{"formula": "PbTa2", "sg": "I4/mmm, tetragonal", "xc": "PET-MAD-S 1.6 (machine-learned potential)", "remark": "without LO-TO splitting", "ω_max(Γ) [cm⁻¹]": 145}
{"formula": "AgZnSbO4", "sg": "I-4", "xc": "MACE-MPA-0 (machine-learned potential)", "remark": "without LO-TO splitting", "ω_max(Γ) [cm⁻¹]": 708}
{"formula": "ordered AlP0.25As0.75", "sg": "Amm2, orthorhombic", "xc": "PET-OMAD-S (machine-learned potential)", "remark": "without LO-TO splitting", "ω_max(Γ) [cm⁻¹]": 395}
{"formula": "antiperovskite SnSr3O", "xc": "DFT (LDA)", "remark": "without LO-TO splitting", "ω_max(Γ) [cm⁻¹]": 266}
{"formula": "ordered Ga0.2Al0.8P", "sg": "I-4, tetragonal", "xc": "GFN1-xTB (tight binding)", "remark": "without LO-TO splitting", "ω_max(Γ) [cm⁻¹]": 385}
{"formula": "CuAl", "sg": "P6/mmm", "xc": "DFT (r2SCAN)", "remark": "without LO-TO splitting", "ω_max(Γ) [cm⁻¹]": 357}
{"formula": "W8MoTa", "sg": "P-1, triclinic", "xc": "EAM (force field)", "remark": "without LO-TO splitting", "ω_max(Γ) [cm⁻¹]": 244}
{"formula": "BaMnSi", "sg": "P4/nmm", "xc": "r²SCAN+D3(BJ)", "remark": "without LO-TO splitting", "ω_max(Γ) [cm⁻¹]": 306}
{"formula": "B2PAs", "sg": "I-42d, tetragonal", "case": "-1.5% strain applied along the [110] axis", "xc": "r²SCAN+D3(BJ)", "remark": "without LO-TO splitting", "ω_max(Γ) [cm⁻¹]": 814}
{"formula": "Hf4N", "sg": "Cmmm, orthorhombic", "xc": "HISS", "remark": "without LO-TO splitting", "ω_max(Γ) [cm⁻¹]": 552}
{"formula": "YScO4", "sg": "Cm, monoclinic", "xc": "DFT (PBEsol)", "remark": "without LO-TO splitting", "ω_max(Γ) [cm⁻¹]": 903}
{"formula": "WAlO4", "sg": "C2/m", "xc": "DFT (r2SCAN)", "remark": "without LO-TO splitting", "ω_max(Γ) [cm⁻¹]": 895}
{"formula": "AgLi3Br4", "sg": "I-42m, tetragonal", "xc": "DFT (r2SCAN)", "remark": "without LO-TO splitting", "ω_max(Γ) [cm⁻¹]": 343}
{"formula": "copper aluminum disulfide", "sg": "P6_3/mmc, hexagonal", "experiment": "CuAlS2 (I-42d): highest zone-centre phonon = 446 cm⁻¹ (single crystal, 300 K, Raman scattering)", "xc": "DFT (PBEsol)", "remark": "without LO-TO splitting", "ω_max(Γ) [cm⁻¹]": 498}
{"formula": "HfZrO4", "sg": "I-4m2", "xc": "DFT (PBEsol)", "remark": "without LO-TO splitting", "ω_max(Γ) [cm⁻¹]": 638}
{"formula": "ordered Cd0.75Zn0.25Se0.75Te0.25", "sg": "Cm, monoclinic", "case": "-1.5% strain applied along the [100] axis", "xc": "MACE-MPA-0 (machine-learned potential)", "remark": "without LO-TO splitting", "ω_max(Γ) [cm⁻¹]": 179}
{"formula": "GaIn5As3PSb2", "sg": "P1, triclinic", "case": "(010) plane strained biaxially by +1.2%", "xc": "DFT (r2SCAN)", "remark": "without LO-TO splitting", "ω_max(Γ) [cm⁻¹]": 299}
{"formula": "MgAuIn", "sg": "F-43m", "xc": "SevenNet-l3i5 (machine-learned potential)", "remark": "without LO-TO splitting", "ω_max(Γ) [cm⁻¹]": 178}
{"formula": "Ba3Ca3Bi2SbH3", "sg": "R32", "xc": "HSE03", "remark": "without LO-TO splitting", "ω_max(Γ) [cm⁻¹]": 772}
{"formula": "BiY2O2", "sg": "I4/mmm, tetragonal", "case": "+4.5% strain applied along the [100] axis", "xc": "hybrid DFT (HSE06)", "remark": "without LO-TO splitting", "ω_max(Γ) [cm⁻¹]": 530}
{"formula": "CrB-type VB", "sg": "Cmcm", "xc": "AM05", "remark": "without LO-TO splitting", "ω_max(Γ) [cm⁻¹]": 813}
{"formula": "RhLiF4", "sg": "Cmmm, orthorhombic", "case": "+1.2% strain applied along the [010] axis", "xc": "PET-MAD-S 1.6 (machine-learned potential)", "remark": "without LO-TO splitting", "ω_max(Γ) [cm⁻¹]": 561}
{"formula": "CuSrSeF", "sg": "P4/nmm, tetragonal", "xc": "HISS", "remark": "without LO-TO splitting", "ω_max(Γ) [cm⁻¹]": 305}
{"formula": "Ta2TiSi3C6", "sg": "P3m1", "xc": "MACE-MPA-0 (machine-learned potential)", "remark": "without LO-TO splitting", "ω_max(Γ) [cm⁻¹]": 691}